First-principles data

B3 N6 Na1 Ra4 in #229 | DFT (r2SCAN) | bulk modulus K 62 GPa
Pt3 V1 in #221 | DFT (r2SCAN) | Pt d-band centre (occupied states only) -3.89 eV
Cs4 N1 Na1 Pb1 S3 in #1 | DFT (r2SCAN) | calculated electronic band gap 1.15 eV
Ba2 Bi1 La1 Ni2 O12 Ru2 in #148 | DFT (r2SCAN) | largest atomic magnetic moment 1.69 Bohr magnetons | saturation magnetic polarisation J$_s$ 0.28 T | ferromagnetic stabilization energy relative to the lowest competing magnetic order -37 meV per magnetic atom
Cu1 La1 N2 Zr1 in #11 | DFT (r2SCAN) | mass density 7.47 g/cc | decomposition energy ΔE$_d$ (compound minus competing phases) 59 meV/atom | atomisation energy per atom 5.97 eV atom⁻¹ | density of states at the Fermi level 0.24 per eV per atom
Co4 Pt1 Rh5 in #38 | DFT (PBEsol) | total magnetic moment per atom 1.02 μ_B/atom
Ba2V2Se5 in P-1 | DFT (r2SCAN) (remark: the magnetic order is undecided) | total magnetic moment per atom 0.00 μ_B/atom
Mo3As5 in C2/m | r²SCAN+rVV10 | atomic volume 17.7 A^3/atom
Au1 Hf4 Os3 in #229 | DFT (r2SCAN) | G 92 GPa | tensile modulus 240 GPa
Na2CrN2 in Ibam, (010) surface | DFT (PBEsol) | WF 1.73 eV
Fe1 In1 O4 Zn1 in #10 | r²SCAN+U | largest atomic magnetic moment 3.84 Bohr magnetons | saturation magnetic polarisation J$_s$ 0.00 T | ferromagnetic stabilization energy relative to the lowest competing magnetic order -114 meV per magnetic atom
B1 Cu2 H2 Li1 O10 P2 in #15 | DFT (r2SCAN) | mass density 3.52 g/cc | decomposition energy ΔE$_d$ (compound minus competing phases) 8 meV/atom | atomisation energy per atom 4.96 eV atom⁻¹; vs measured: B1 Cu2 H2 Li1 O10 P2 (monoclinic): density 3.528 g/cm³ (single crystal, X-ray density)
Au2 Ba1 S2 in #141 | DFT (r2SCAN) | atomic volume 27.1 A^3/atom; vs measured: volume 26.10 Å³/atom (293 K, diffraction)
Ni2 O4 V1 in #141 | r²SCAN+U | mass density 5.43 g/cc | decomposition energy ΔE$_d$ (compound minus competing phases) 22 meV/atom
Au1 Se2 V1 in #11 | r²SCAN+rVV10 | largest atomic magnetic moment 1.76 Bohr magnetons | saturation magnetic polarisation J$_s$ 0.00 T | absolute spin polarisation at the Fermi level 0.00 % | ferromagnetic stabilization energy relative to the lowest competing magnetic order -11.4 meV per magnetic atom
Fe2 Ga1 Ge1 Ir2 Ti2 in #115 | DFT (r2SCAN) | mass density 11.27 g/cc | decomposition energy ΔE$_d$ (compound minus competing phases) 74 meV/atom | atomisation energy per atom 5.51 eV atom⁻¹ | density of states at the Fermi level 0.33 per eV per atom